DFT results

When trigonal As₂O₈PbTi in P3̄ (on the lattice of BaTiAs2O8) is calculated with HSE06+BSE, the median ħω of optical transitions is 6.288 eV.
We ran r2SCAN on orthorhombic AlHf₂N₅TiW in Imm2 and found that its a-axis lattice constant is 3.031 Å, its lattice parameter b is 4.362 Å, its unit-cell parameter c is 15.53 Å, its D_calc is 11.09 g cm⁻³, its mean distance to the closest neighbouring atom is 2.117 Å and its minimum first-shell distance around Hf is 2.148 Å.
We ran r2SCAN+D3(BJ) on triclinic C₃₀H₁₆N₉ in P1̄ (at 1 GPa) and found that its a-axis lattice constant is 7.555 Å, its lattice parameter b is 12.49 Å, its unit-cell parameter c is 12.96 Å, its D_calc is 1.463 g cm⁻³, its mean distance to the closest neighbouring atom is 1.156 Å and its minimum first-shell distance around N is 1.158 Å. Measurements on C30H16N9 (P-1) find a = 7.287, b = 7.755, c = 13.13 Å (single crystal, 293 K, single-crystal X-ray diffraction, on the paper's own axes).
When tetragonal NbTa₄W₅ in P4/mmm is calculated with PET-OMat-S (machine-learned potential), the V/N is 17.1 Å3/atom.
We ran r2SCAN on tetragonal BiTi₇ in I4/mmm (-3% biaxial strain in the (110) plane) and found that its mean density of states in a window of roughly ±0.2 eV centred on EF is 1.193 states/eV per atom, its E_strained − E_unstrained is 28.70 meV atom⁻¹ and its ⟨σ∥⟩ (tension positive) is -8.121 GPa.
We ran r2SCAN on orthorhombic O₄SbTa in Cmc2₁ and found that its D_calc is 7.368 g cm⁻³, its mean distance to the closest neighbouring atom is 1.991 Å, its a-axis lattice constant is 3.897 Å, its lattice parameter b is 15.26 Å, its unit-cell parameter c is 5.559 Å and its Sb-site bond length averaged over the 6 nearest neighbours is 2.333 Å. In experiments on O4SbTa (stibiotantalite, Pna21), the density is 7.46 g/cm³.
When hexagonal CaInSn in P6₃/mmc (at 1 GPa) is calculated with r2SCAN+SOC, the V/N is 26.3 Å3/atom.
We ran PBEsol on hexagonal Co₆FeV in P6̄m2 (remark: doubtful) and found that its elastic stiffness constant C12 is 145.4 GPa, its elastic stiffness constant C13 is 36.43 GPa, its elastic stiffness constant C33 is 260.3 GPa, its elastic stiffness constant C44 is 105.9 GPa, its Poisson's ratio (Voigt–Reuss–Hill average) is 0.201 and its longitudinal wave velocity of the polycrystalline aggregate is 5.780 km/s.
We ran HSE06 on YP5 in P21/m (+2% uniaxial strain along [100]) and found that its theoretical direct gap Eg,dir is 1.364 eV, its E_strained − E_unstrained is 2.688 meV atom⁻¹ and its uniaxial stress σ (positive in tension) is 1.944 GPa.
When rhombohedral As₇Ga₆In in R3m is calculated with r2SCAN-L, the theoretical E_gap is 0.30 eV.
When hexagonal C₂GePTi₄ in P6̄m2 (+1% uniaxial strain along [11-20]) is calculated with PET-MAD-S 1.6 (machine-learned potential), the E_strained − E_unstrained is 0.841 meV atom⁻¹ and the uniaxial stress σ (positive in tension) is 2.141 GPa.
When orthorhombic P₆Sr in Fddd is calculated with PBEsol, the lowest optical phonon frequency at Γ (imaginary shown as negative) is -49.82 cm-1.
When monoclinic AsBaSb in P2₁/m is calculated with r2SCAN, the enthalpy of formation is -0.95 eV per atom.
We ran r2SCAN on tetragonal Au₂Ni₃Zn₃ in P4̄m2 (+0.75% uniaxial strain along [001]) and found that its mean density of states in a window of roughly ±0.2 eV centred on EF is 0.382 states/eV per atom, its E_strained − E_unstrained is 0.233 meV atom⁻¹ and its uniaxial stress σ (positive in tension) is 0.682 GPa.
When monoclinic Ag₂Al₅Co₂Pt in C2/m is calculated with v2-sregTM, the theoretical E_gap is 0.00 eV.
We ran LDA on orthorhombic B₂Ni₃Pd in Fmm2 (-2% uniaxial strain along [100]) and found that its theoretical E_gap is 0.00 eV.
When trigonal Au₃In₅Ni₃Pd in P3m1 is calculated with PBEsol+DMFT, the maximum long-time d-shell magnetic moment in the paramagnetic phase is 0.082 μ_B, the largest instantaneous d-shell moment m_inst is 0.982 μ_B and the QP mass enhancement is 1.241.
When monoclinic Al₂Ga₂PSb₃ in C2 is calculated with r2SCAN, the bulk elastic modulus is 62 GPa.
When monoclinic As₅B₆Sb in Cm is calculated with GFN1-xTB (tight binding), the hole eff. mass (directional harmonic avg.) is 0.206 mₑ.
When hexagonal In₂Ir₃Sr in P6/mmm is calculated with SCAN+rVV10, the mean density of states in a window of roughly ±0.2 eV centred on EF is 0.627 states/eV per atom.
We ran RPA@r2SCAN on orthorhombic GeNi₂Si₃Ti₄ in Amm2 and found that its enthalpy of formation is -0.64 eV per atom.
We ran PBEsol on rhombohedral HgPb₂Sn₂Te₅ in R3m and found that its theoretical E_gap is 0.00 eV.
We ran optB88-vdW on marcasite FeS2 in Pnnm (+2.4% uniaxial strain along [010]) and found that its electron effective mass m* is 1.45 mₑ.
When gamma-Ge₄O₉Pb is calculated with LAK, the theoretical E_gap is 4.34 eV.